Computed values

Crystal	Space group	Case	observed	Method	Remark	Result
BiF<sub>6</sub>Rh	R-3	Si substituting for Bi, sublattice concentration 1/4	-	r2SCAN meta-GGA	-	net spin magnetic moment per cell 1 μB; max. atomic spin moment m<sub>s</sub> 0.266 μB
O<sub>9</sub>ReW<sub>2</sub>	Cmmm	neutral Re-on-W antisite, 24 atoms/cell	-	AM05	-	density of states within about 0.4 eV of the Fermi energy 0.264 states/eV per atom
V2W5C2N5	P3m1	Mo substituting for W (site 4 of 5), 6.67% Mo	-	DFT (PBEsol)	-	density of states within about 0.4 eV of the Fermi energy 0.326 states/eV per atom
AlGa<sub>2</sub>Mg<sub>3</sub> (010)	Ibam	t<sub>film</sub> = 7.1 Å	-	r2SCAN+SOC	-	work function φ 3.56 eV
copper germanium telluride (010)	Imm2	t<sub>film</sub> = 6.3 Å	-	DFT (PBEsol)	-	density of states within about 0.2 eV of the Fermi energy 0.363 states/eV per atom
ordered In<sub>0.875</sub>Ga<sub>0.125</sub>As	Cmm2	neutral Ga-on-As antisite (site 1 of 4), 32 atoms/cell	-	DFT (PBEsol)	doubtful: it relaxed to a cell whose proportions differ from the given one's by over 8%	calculated HOMO-LUMO gap 0.000 eV
Pd2ZnIn	P4/mmm	Hg substituting for In, 1 in 8	-	r2SCAN meta-GGA	-	ΔE<sub>sub</sub> 0.58 eV
Ge<sub>2</sub>Ni<sub>2</sub>Np (100)	I4/mmm	t<sub>film</sub> = 6.0 Å	-	rVV10	not the ground state	surface energy per unit area 1.56 J m⁻²
Hf<sub>3</sub>S<sub>10</sub>TaZr	P3m1	neutral S vacancy (site 4 of 10), 45-atom supercell, referenced to the pure elements	-	PET-OMat-S (machine-learned potential)	doubtful: it includes the strain energy of another functional's geometry	E<sub>f</sub> 2.33 eV
FeGaPt<sub>3</sub> (010)	C2/c	t<sub>film</sub> = 14.5 Å	-	DFT (PBEsol)	-	magnetic moment 0.73 μB per atom
AlFe<sub>2</sub>Ga<sub>8</sub>In	I4/m	-	-	r2SCAN meta-GGA	doubtful: the cell and its end members may not have kept one structure	mixing energy relative to FeGa<sub>4</sub>Al and FeGa<sub>4</sub>In in the I4/mcm structure 5.674 meV/atom
Mo2Ru3Si3Ge2	P2/m	neutral Si vacancy (next to 2 Ge, 4 Mo, 4 Ru and 4 Si), 30-atom cell, from the pure elements	-	PET-OMat-S (machine-learned potential)	-	E<sub>f</sub> 1.87 eV
germania (010)	Cc	t<sub>film</sub> = 8.9 Å	-	r2SCAN meta-GGA	-	mean NN distance 1.751 angstrom; extent of the slab's atomic coordinates along the surface normal 6.095 angstrom; shortest interatomic distance 1.710 angstrom
OPb<sub>3</sub>Sn	Pm-3m	-	-	r2SCAN meta-GGA	-	density of states within about 0.4 eV of the Fermi energy 0.266 states/eV per atom
AlGaIr<sub>2</sub>O<sub>8</sub>	Imm2	-	-	DFT (PBEsol)	-	density of states within about 0.4 eV of the Fermi energy 0.359 states/eV per atom; mixing energy relative to IrGaO<sub>4</sub> and IrAlO<sub>4</sub> in the I41md structure 2.435 meV/atom
Au<sub>3</sub>V	I4/mmm	Ag substituting for Au (site 1 of 2), sublattice concentration 1/24	-	BEEF-vdW	-	density of states within about 0.4 eV of the Fermi energy 0.885 states/eV per atom; net spin magnetic moment per cell 0.026 μB; max. atomic spin moment m<sub>s</sub> 2.394 μB
Fr<sub>2</sub>PdSe<sub>2</sub>	Immm	As substituting for Se, sublattice concentration 1/14	-	r2SCAN meta-GGA	-	calculated largest energy gap near the Fermi level 0.457 eV; calculated HOMO-LUMO gap 0.457 eV
LaSr<sub>2</sub>Te<sub>3</sub>	P-3m1	-	-	MVS	-	density of states within about 0.2 eV of the Fermi energy 0.351 states/eV per atom
Al<sub>12</sub>Sr	I4/mmm	neutral Al vacancy (site 3 of 3), Al-rich case, periodic cell with 52 atoms	-	PET-OMAD-S (machine-learned potential)	-	E<sub>f</sub> 0.56 eV
Cl<sub>2</sub>CsF<sub>2</sub>K	I4mm	neutral K-on-Cs antisite, 30 atoms/cell	-	r2SCAN meta-GGA	-	average outward displacement of the defect's nearest neighbors -0.168 angstrom; largest host-atom relaxation distance 0.201 angstrom
H<sub>4</sub>MgSr (010)	Cmc2<sub>1</sub>	t<sub>film</sub> = 13.3 Å	-	sX-LDA	doubtful: it includes the strain energy of another functional's geometry	surface energy per unit area 0.43 J m⁻²
Al<sub>3</sub>Mo<sub>5</sub>	I4/mcm	-	-	PET-MAD-S 1.6 (machine-learned potential)	-	wavenumber of the lowest-lying optical phonon at the Brillouin zone centre (negative if imaginary) 99.23 cm^-1
L10 VIr	P4/mmm	Cd substituting for Ir, 1 in 16	-	HSE06 hybrid DFT	-	ΔE<sub>sub</sub> 1.33 eV
ordered Al<sub>0.75</sub>In<sub>0.25</sub>Br<sub>3</sub>	C2	-	-	rev-vdW-DF2	-	V/N 28.2 Å^3/atom
CrI<sub>6</sub>TlV (11-20)	P312	t<sub>film</sub> = 14.2 Å	-	HSE06 hybrid DFT	-	VBM depth below vacuum 5.86 eV
α′-Ag<sub>3</sub>In	-	Bi substituting for In, sublattice concentration 1/8	-	PBEsol+D3(BJ)	doubtful: it includes the strain energy of another functional's geometry	ΔE<sub>sub</sub> 0.74 eV
CdZn5S2Se4	P3m1	Cl substituting for Se (site 1 of 4), 1 in 12	-	r2SCAN meta-GGA	-	ΔE<sub>sub</sub> 1.47 eV
O<sub>3</sub>SiSn	Cmcm	-	-	MACE-MPA-0+D3(BJ) (machine-learned potential)	-	frequency of the highest optical mode at Γ in the computed cell 736.8 cm^-1
Ag<sub>4</sub>AlSc<sub>5</sub> (110)	P4/mmm	t<sub>film</sub> = 7.2 Å	-	PET-MAD-S 1.6 (machine-learned potential)	-	surface energy per unit area 1.31 J m⁻²
marrite (AgAsPbS<sub>3</sub>)	-	-	volume = 22.90 Å³/atom (diffraction)	r2SCAN meta-GGA	-	V/N 23.6 Å^3/atom
As<sub>5</sub>Ga<sub>4</sub>In<sub>4</sub>P<sub>3</sub>	P3m1	Sn substituting for P (next to 3 Ga and 1 In), sublattice concentration 1/9	-	SevenNet-l3i5 (machine-learned potential)	-	ΔE<sub>sub</sub> 0.57 eV
RuCo2Cu	I-4m2	-	-	r2SCAN meta-GGA	-	formation energy from the elements 0.15 eV/atom